Simulation summary

Q: What does r²SCAN+D3 give for NaCl-type rubidium iodide (remark: without LO-TO splitting)?
A: The highest phonon wavenumber at q = 0 (without LO–TO splitting) is 80 cm-1.
As measured, RbI (Fm-3m) has a highest zone-centre phonon of 76 cm⁻¹ (film, far-infrared transmission).

Q: What does PET-OMat, harmonic, on a structure that the potential relaxed and DFT didn't give for rock-salt AgF (Fm-3m) (remark: without LO-TO splitting)?
A: The highest phonon wavenumber at q = 0 (without LO–TO splitting) is 165 cm-1.
In the lab, it shows a zone-centre TO phonon of 5.1 THz (NaCl structure).

Q: What does BLYP give for cubic aluminum nitride (F-43m, #216) (remark: without LO-TO splitting)?
A: The highest phonon wavenumber at q = 0 (without LO–TO splitting) is 623 cm-1.
In the lab, AlN (F-43m) shows a highest zone-centre phonon of 646 cm⁻¹ (film, infrared spectroscopic ellipsometry).

Q: What does HSEsol give for chalcopyrite AgGaS2 (I-42d) (remark: without LO-TO splitting)?
A: The highest phonon wavenumber at q = 0 (without LO–TO splitting) is 372 cm-1.
Experimentally, AgGaS2 (I-42d) has a highest zone-centre phonon of 368 cm⁻¹ (a transverse E mode).